{"compound": "Zr2AuAl2", "space_group": "P4/mbm", "system": "silver-on-gold substitution, 1 in 8", "method": "r²SCAN", "electronic DOS in a window of about ±0.4 eV centered on the Fermi energy [states/eV per atom]": 0.391}
{"compound": "CaZnIn", "space_group": "P-62m", "method": "r2SCAN+rVV10", "electronic DOS in a window of about ±0.2 eV centered on the Fermi energy [states/eV per atom]": 0.523}
{"compound": "CdInAsS", "space_group": "R3m", "method": "EV93", "mh* (harmonic average over directions) [m0]": 0.157}
{"compound": "CaPdIn", "space_group": "P31m", "system": "neutral H interstitial, 27-atom cell, from the pure elements", "method": "GGA-PBEsol", "formation energy [eV]": -0.29}
{"compound": "ordered PtS0.75Te1.25", "space_group": "P3m1", "system": "neutral sulfur vacancy (site 2 of 3), 36-atom cell", "method": "TASK", "electronic DOS in a window of about ±0.4 eV centered on the Fermi energy [states/eV per atom]": 0.342}
{"compound": "Zn2Si3O8", "space_group": "C2/m", "system": "neutral silicon antisite on the zinc site, 26-atom cell, from the pure elements", "method": "optB88-vdW", "remark": "doubtful: it includes the strain energy of another functional's geometry", "formation energy [eV]": 1.13}
{"compound": "ilmenite-type MgGeO3", "space_group": "R-3", "system": "Na substituting for Mg, 1 in 8", "method": "HSE", "calculated largest energy gap near the Fermi level [eV]": 5.429, "calculated HOMO-LUMO energy gap ΔEHL [eV]": 0.000, "total magnetic moment per cell [μB]": 1, "largest local spin magnetic moment μ_spin [μB]": 0.148, "experiment": "undoped MgGeO3 (Pbca): optical gap 5.68 eV (polycrystal, 295 K, diffuse reflectance)"}
{"compound": "CsMnO6At", "space_group": "P312", "system": "neutral copper interstitial defect, 27-atom cell, from the pure elements", "method": "HSE", "remark": "doubtful: it includes the strain energy of another functional's geometry", "formation energy [eV]": 1.78}